First-principles data

At the hybrid DFT (HSE06) level, Na$_6$InCl$_8$ (sodium indium chloride) (Fm$\bar{3}$m, no. 225) shows a calculated E$_g$ of 0.87 eV. At the hybrid DFT (HSE06) level, EuPd$_3$S$_4$ (europium palladium sulfide) (Pm$\bar{3}$n, no. 223) shows a calculated E$_g$ of 0.00 eV. According to DFT (r2SCAN), HoTiSi (holmium titanium silicide) (P4/nmm, no. 129) has a formation energy from the elements of -0.74 eV/atom. When Pd2Hg5 (P4/mbm) is measured, the volume is 19.39 Å³/atom (diffraction). According to DFT (r2SCAN), intermetallic Pd$_2$Hg$_5$ (P4/mbm, no. 127) has an average volume per atom of 20.3 Å³ per atom.